First-principles data

KTiTaO5 [Pnma] was studied in r2SCAN meta-GGA, where its bulk modulus B equals 79 GPa.
Within r2SCAN meta-GGA, L12 Pd3Pt is found to have a magnetic moment per atom of 0.37 μ_B/atom.
Hg2In3 [R-3m] was studied in r2SCAN meta-GGA, where its average volume per atom equals 25.9 Å^3/atom.
Nb5C4N [C2/m] was studied in anisotropic Eliashberg theory in PBEsol, where its superconducting transition temperature from anisotropic Eliashberg theory equals 15.5 K.
Within the Bethe-Salpeter equation (on r2SCAN's bands, from G0W0's gap), (C2H6)(CH4)(HCl)2(PBrF2) [P1] is found to have a theoretical energy of the lowest optically active exciton (with Eg from G0W0) of 5.79 eV.
VO(PO4) [C2] was studied in r2SCAN+U, where its bulk modulus B equals 49 GPa.
alpha-HfW2O8 (temperature: 300, mass of: W, mass: 28.0) was studied in Boltzmann equation in r2SCAN+U, with W's mass set to 28, where its mean relative phonon linewidth at 300 K (BTE, r2SCAN+U, one element's mass changed) equals 10.73 %.
The (02-21) surface of (Se6)(Te3Se3) [R3] was studied in r2SCAN+rVV10, where its specific surface energy equals 0.26 J/m2.
rutile NbO2 [P42/mnm] was studied in r2SCAN meta-GGA, where its formation energy from the elements equals -2.75 eV per atom. In experiments on it, the formation enthalpy is -2.75 eV/atom (rutile type).
Ga5Si2As5Se4 [C2] was studied in r2SCAN+rVV10, where its theoretical Eg equals 0.96 eV.
Sc4SbI5 [C2/m] was studied in DFT (PBEsol), where its formation energy from the elements equals -1.05 eV per atom.
pyrochlore Nd2Hf2O7 was studied in G0W0@r2SCAN (remark: 4f levels left out), where its minimum direct gap from r²SCAN-based G₀W₀ equals 6.07 eV and its minimum direct gap minus fundamental gap from G0W0 on top of r2SCAN equals 0.03 eV. Experiment gives it a band gap of 5.0 eV (single crystal, ultraviolet absorption).
The (011) surface of BaAg8 [Imm2] was studied in DFT (PBEsol), where its specific surface energy equals 0.81 J/m2.
rutile-type ZrO2 [P42/mnm] was studied in HSE06 hybrid DFT, where its theoretical lowest direct bandgap equals 5.23 eV. Experimentally, ZrO2 (monoclinic, P21/c) has a smallest direct gap of 5.3 eV (electron energy loss spectroscopy).
Within DFT (PBEsol), ScNiC2 [Amm2] is found to have a theoretical Eg of 0.00 eV.
Within HSE06 hybrid DFT, ordered K0.5Na1.5CaSiS4 [P2] is found to have a magnetic moment per atom of 0.00 μ_B/atom.